DD-RSH-CAM gives F substituting for H in cubic K2SiH6 in Fm-3m (1 in 24) a theoretical largest eigenvalue gap in the neighborhood of the Fermi level of 4.720 eV and a theoretical energy separation between the highest filled and lowest empty states of 4.720 eV.
HSE06 predicts that Rh incorporated on the Si sublattice (site 3 of 3) in HP2-silicon disulfide (on 1 of 12 sublattice sites) has a theoretical largest eigenvalue gap in the neighborhood of the Fermi level of 1.465 eV, a theoretical energy separation between the highest filled and lowest empty states of 1.465 eV, a net spin magnetization integrated over the cell of 1 μ_B and a maximum local spin moment of 0.490 μ_B.
SOGGA11-X predicts that Ta incorporated on the In sublattice in chalcopyrite copper indium sulfide (on 1 of 8 sublattice sites) (remark: doubtful) has a theoretical largest eigenvalue gap in the neighborhood of the Fermi level of 2.013 eV. When undoped CuInS2 (chalcopyrite, I-42d) is measured, the band gap is 1.53 eV (single crystal, 300 K, spectroscopic ellipsometry).
rVV10 predicts that Al7P4Sb3 in #146 has a theoretical largest eigenvalue gap in the neighborhood of the Fermi level of 1.307 eV and a theoretical energy separation between the highest filled and lowest empty states of 1.307 eV.
HSE06 gives Bi incorporated on the Cd sublattice in AgCdCuSe4Si in #82 (on 1 of 4 sublattice sites) a theoretical largest eigenvalue gap in the neighborhood of the Fermi level of 0.396 eV and a theoretical energy separation between the highest filled and lowest empty states of 0.000 eV.
HSE06 gives Ca substituting for Mg in BaMg2Sb2 in I4/mmm (1 in 18) a theoretical largest eigenvalue gap in the neighborhood of the Fermi level of 0.842 eV and a theoretical energy separation between the highest filled and lowest empty states of 0.842 eV.
HSE06 predicts that AgInSSe in I212121 has a theoretical largest eigenvalue gap in the neighborhood of the Fermi level of 1.254 eV and a theoretical energy separation between the highest filled and lowest empty states of 1.254 eV.
HSE06 predicts that the neutral Cl self-interstitial in CaCl6RbV in #149 (27 atoms per supercell) (remark: doubtful) has a theoretical largest eigenvalue gap in the neighborhood of the Fermi level of 1.851 eV.
HSE06 gives Hf incorporated on the Sc sublattice (site 2 of 3) in N6Sc5Y in #123 (on 1 of 20 sublattice sites) a theoretical largest eigenvalue gap in the neighborhood of the Fermi level of 0.761 eV and a theoretical energy separation between the highest filled and lowest empty states of 0.000 eV.
HSE06 gives a neutral B vacancy in MgB2S4 in I4/m (56-atom cell) a theoretical largest eigenvalue gap in the neighborhood of the Fermi level of 3.285 eV and a theoretical energy separation between the highest filled and lowest empty states of 0.000 eV.
HSE06 gives S2Se7TeZn10 in #1 (large pair separation) a theoretical largest eigenvalue gap in the neighborhood of the Fermi level of 2.374 eV and a theoretical energy separation between the highest filled and lowest empty states of 2.374 eV.
HSEsol predicts that La3BiO7 in Cmcm has a theoretical largest eigenvalue gap in the neighborhood of the Fermi level of 2.868 eV and a theoretical energy separation between the highest filled and lowest empty states of 2.868 eV.